Computed values

At the PBE level, Al3PAsSb (No. 8) (+4.5% biaxial strain in the (001) plane, other dimensions held) shows a computed direct gap Eg,dir of 1.095 eV.

According to MS2, gallium scandium nitride (GaScN2) (No. 160) (on the lattice of GaAlN2) has a computed direct gap Eg,dir of 3.378 eV.

In the lab, MgZnO2 (alloy, P63mc) shows a band gap of 4.5 eV (film). At the PBE level, MgZnO2 (P3m1) shows a computed direct gap Eg,dir of 1.617 eV.

According to GW (G₀W₀@PBE), YGaAl2N4 (P-42m) (+5.4% shear strain between [110] and [001]) has a computed direct gap Eg,dir of 3.525 eV.

In the lab, unstrained Li2W2O7 (P-1) shows an optical gap of 4.03 eV (powder, absorption onset in UV-Vis diffuse reflectance). According to HSE06@PBE, lithium tungsten oxide (Li2W2O7) (No. 2) (-2% biaxial strain in the (001) plane) has a computed direct gap Eg,dir of 5.448 eV.

At the PBE level, cesium rubidium indium fluoride (Cs2RbInF6) (No. 225) (-4.5% uniaxial strain along [111]) shows a computed direct gap Eg,dir of 5.816 eV.

According to PBE0, copper gallium tungsten oxide (CuGaW2O8) (No. 15) (+2% biaxial strain in the (100) plane, other dimensions held) has a computed direct gap Eg,dir of 2.680 eV.

Experiment gives unstrained ZrTiO4 (alloy, Pbcn) a band gap of 3.65 eV (diffuse reflectance at room temperature). At the PBEsol level, zirconium titanium oxide (ZrTiO4) (No. 65) (-1.6% biaxial strain in the (100) plane) shows a computed direct gap Eg,dir of 2.331 eV.

At the GW (G₀W₀@PBE) level, PbGeSSe (No. 160) shows a computed direct gap Eg,dir of 0.237 eV.

According to revPBE+SOC, a sheet of Sb2Te3 (-2% biaxial strain in its plane) has a computed direct gap Eg,dir of 0.746 eV.

According to LDA, Ge3Si3N8 (No. 44) (+0.75% biaxial strain in the (100) plane) has a computed direct gap Eg,dir of 1.956 eV.

At the PBE0@PBE level, Ge2As2Te5 (No. 164) (+2% uniaxial strain along [11-20]) (remark: doubtful: the step to a band edge, which was taken from another method's bands, may not hold here) shows a computed direct gap Eg,dir of 1.059 eV.

At the HSE06 level, Cd5SSe4 (No. 160) (+1% biaxial strain in the (001) plane) shows a computed direct gap Eg,dir of 1.600 eV.

At the PBE level, Zn2GaAl3O8 (R-3m) shows a computed direct gap Eg,dir of 3.641 eV.

According to HSE06, tungsten molybdenum oxide (W3MoO12) (No. 25) (+1.6% biaxial strain in the (001) plane, other dimensions held) has a computed direct gap Eg,dir of 1.397 eV.

When unstrained ScN (rock-salt, Fm-3m) is measured, the smallest direct gap is 2.1 eV. At the r2SCAN level, scandium nitride (ScN) (No. 216) (on the lattice of GaN) shows a computed direct gap Eg,dir of 2.768 eV.